Computed values

Q: What does MACE-MPA-0+D3(BJ) (machine-learned potential) give for SrBi2S4 in R-3m?
A: The heat of formation is -1.0 eV atom⁻¹.

Q: What does DFT-r2SCAN give for Cd₂O₈STe in P4̄m2 (at 0.5 GPa) (remark: doubtful: the cell may not be fully relaxed)?
A: The electron effective mass is 0.51 m_e.

Q: What does DFT-HSE06 give for Rh₂ScTe₂Yb in P4̄m2 (+0.5% biaxial strain in the (001) plane) (remark: 4f levels left out)?
A: The calculated energy gap is 0.0 eV.

Q: What does DFT-PBEsol give for ordered Mg₀.₅Zn₀.₅O in P3m1 (+1.5% uniaxial strain along [11-20]) (remark: doubtful)?
A: The hole effective mass mh* harmonically averaged over directions is 0.749 m_e.

Task: estimate the PBE0-1/3 result for Cu4InGaAl2S8 in Amm2 (-1% uniaxial strain along [100]).
Answer: calculated energy gap 3.4 eV

Task: estimate the DFT-r2SCAN result for YInCO in P63mc.
Answer: heat of formation -1.4 eV atom⁻¹

Task: estimate the rVV10 result for AsFO in Cc (+1% biaxial strain in the (100) plane).
Answer: electron effective mass 0.75 m_e

Task: estimate the DFT-PBEsol result for SrIrNi in Imma (+0.8% uniaxial strain along [100]).
Answer: cell volume per atom 17 A^3/atom

Q: What does MGGAC give for AlCu₅Ni₂ in C2/m?
A: The mean density of states in a window of roughly ±0.2 eV centred on EF is 0.375 states/eV per atom.

Q: What does r²SCAN+rVV10 give for alpha2-AlTi₃?
A: The cell volume per atom is 16 A^3/atom.
Experimentally, it has a volume of 16.72 Å³/atom (300 K, diffraction).

Q: What does DFT-r2SCAN give for Cd3SeTe2 in Immm?
A: The cell volume per atom is 27 A^3/atom.

Q: What does DFT-r2SCAN give for Cl₈PbSrZn₂ in I4̄ (on the lattice of SrCaZn2Cl8)?
A: The strong optical absorption onset E_onset at 10 μm⁻¹ is 5.032 eV, the 589 nm reflectivity is 10.78 %, the n at 589 nm is 1.978, the absorption index k at 589 nm is 0.000, the n at 193 nm is 1.996 and the absorption index k at 193 nm is 1.100.